First-principles data

| Compound | Symmetry | System | Functional | Remark | Result | measured |
|---|---|---|---|---|---|---|
| Rb4PI | R-3m, No. 166 | - | DFT (PBEsol) | without LO-TO splitting | highest Γ-point phonon frequency 191 cm^-1 | - |
| AlHf5C2 | P-6m2, No. 187 | - | WC | doubtful: it includes the strain energy of another functional's geometry | formation energy per atom -0.63 eV per atom | - |
| Ba3MgO | Pm-3m | -2% biaxial strain in the (001) plane | DFT-LDA | without LO-TO splitting | highest Γ-point phonon frequency 192 cm^-1 | - |
| ordered Mg0.5Zn0.5O | Cmmm, No. 65 | +0.5% biaxial strain in the (001) plane | WC | - | volume per atom 12.6 Å3/atom | - |
| TiNb3 | P4/mmm | - | DFT-LDA | - | DOS within ~0.2 eV of EF 1.582 states/eV per atom; mean Fermi speed 4.182 10⁵ m/s | - |
| Al3PAsSb | C222 | -1% uniaxial strain along [010] | DFT (PBEsol) | - | wavenumber of the lowest-lying optical phonon at the Brillouin zone centre (negative if imaginary) 69.97 cm^-1; orientation-averaged phonon thermal conductivity at 300 K 21.48 W/(m·K); orientation-averaged phonon thermal conductivity at 300 K for isotopically pure material 21.72 W/(m·K) | - |
| NbTiO4 | I-4m2, No. 119 | - | vdW-DF2 | - | volume per atom 13.2 Å3/atom | - |
| Mg2TeH2 | I4/mmm, No. 139 | - | DFT (r2SCAN) | - | volume per atom 14.7 Å3/atom | - |
| ZnIrCa | Imma, No. 74 | - | DFT (r2SCAN) | - | volume per atom 17.8 Å3/atom | - |
| ZnMgGeO4 | Imma, No. 74 | - | DFT (r2SCAN) | doubtful | directionally averaged hole effective mass (harmonic mean) 1.394 m_0 | - |
| SnAg2BaS2Se2 | C2, No. 5 | -2% biaxial strain in the (001) plane | DFT-LDA | doubtful: the gap is so narrow that the bands may be crossed or inverted | calculated bandgap energy 0.05 eV | - |
| zinc indium selenide (ZnIn2Se4) | P-42m, No. 111 | - | GW (G₀W₀@r2SCAN) | - | calculated bandgap energy 2.03 eV | ZnIn2Se4 (phase not stated): band gap 1.82 eV (one of three discrepant reported values) |
| ordered Sn0.5Si0.5O2 | Cmmm, No. 65 | +3% biaxial strain in the (010) plane, other dimensions held | hybrid DFT (HSE06) | - | calculated bandgap energy 3.24 eV | - |
| Pt3W | P4/mmm, No. 123 | - | DFT-LDA | - | volume per atom 14.8 Å3/atom | - |
| CuSi2P3 | Imm2, No. 44 | -3% biaxial strain in the (100) plane | DFT (PBEsol) | - | wavenumber of the lowest-lying optical phonon at the Brillouin zone centre (negative if imaginary) 79.40 cm^-1; orientation-averaged phonon thermal conductivity at 300 K 24.65 W/(m·K); orientation-averaged phonon thermal conductivity at 300 K for isotopically pure material 25.11 W/(m·K) | - |
| Zn3HfY2 | C2/m, No. 12 | - | DFT (PBEsol) | - | volume per atom 20.1 Å3/atom | - |
| Bi4InTl3Ba4 | Cm, No. 8 | - | rev-vdW-DF2 | - | calculated bandgap energy 0.61 eV | - |
| Ni8AgAu | P2/m | - | PBEsol+SOC | - | magnetic moment 0.48 Bohr magnetons per atom | - |
| Cu2MgGeTe2Se2 | Fmm2, No. 42 | - | PET-OMAD-S (machine-learned potential) | - | volume per atom 24.9 Å3/atom | - |
| HgZn3SeTeS2 | Pmm2 | - | DFT (r2SCAN) | - | volume per atom 23.8 Å3/atom | - |
| In4ZnP4S | R3m, No. 160 | - | vdW-DF2 | - | formation energy per atom -0.35 eV per atom | - |
| Hf3Ge3N8 | R-3m, No. 166 | +1.5% biaxial strain in the (11-20) plane | DFT (PBEsol) | - | calculated direct gap Eg,dir 1.581 eV | - |
| InAu3 | Pmmn, No. 59 | at 9 GPa | DFT (r2SCAN) | - | volume per atom 17.3 Å3/atom | InAu3 (Pmmn) at ambient pressure: volume 17.98 Å³/atom (diffraction) |
| FeSi2 | Fm-3m | +3.6% biaxial strain in the (001) plane | PET-OMat-S (machine-learned potential) | - | energy difference ΔE with respect to the unstrained lattice 19.22 meV/atom; avg. in-plane stress (+ = tension) 6.740 GPa | - |
| PbSn3In4 | C222, No. 21 | - | MACE-MPA-0 (machine-learned potential) | - | formation energy per atom 0.02 eV per atom | - |
| InScNa2I4Br2 | P-1, No. 2 | - | r2SCAN-L | doubtful | CBM effective mass 1.23 m_0 | - |
| titanium tin carbide (Ti2SnC) | R3m, No. 160 | - | vdW-DF2 | - | formation energy per atom -0.59 eV per atom | - |
| SnSr6GeO2 | Fm-3m, No. 225 | - | DFT (PBEsol) | - | volume per atom 25.8 Å3/atom | - |
| PtCoO2 | R-3m | at 5 GPa | hybrid DFT (HSE06) | - | calculated bandgap energy 0.00 eV | PtCoO2 (delafossite 3R, R-3m) at ambient pressure: band gap 0 eV (metallic, no gap) |
| CaBaOS | P63mc, No. 186 | - | r2SCAN+D3(BJ)-ATM | - | wavenumber of the lowest-lying optical phonon at the Brillouin zone centre (negative if imaginary) 50.79 cm^-1; average ε∞ 3.687; orientationally averaged refractive index in the long-wavelength limit 1.920; Δn (ne − no) -0.009 | - |
| Al3GaN3P | Amm2, No. 38 | - | DFT (PBEsol) | - | incompressibility 150 GPa | - |
| Ge2Y2S5 | P-3m1, No. 164 | on the lattice of Ge2Bi2S5 | DFT-LDA | without LO-TO splitting | highest Γ-point phonon frequency 309 cm^-1 | - |